| crystal | symmetry | case | theory | computed minimum vertical band gap [eV] | measured |
|---|---|---|---|---|---|
| Ca2ZnN2 | I4/mmm | +2.4% uniaxial strain along [110], other dimensions held | DFT (PBEsol) | 0.967 | unstrained Ca2ZnN2 (crystalline Ca2ZnN2, I4/mmm): smallest direct gap = 1.9 eV (powder) |
| HfSiO4 (hafnium silicate) | F-43m | - | HSE06 hybrid DFT | 7.345 | - |
| ordered AlTe0.25Se0.25S0.5 | P3m1 | lattice fixed to that of Ga4TeSeS2 | DFT-LDA | 0.910 | - |
| La2MoO6 | I-42m | - | DFT (PBEsol) | 3.638 | band gap = 3.65 eV (powder, absorption edge from reflection spectrum) |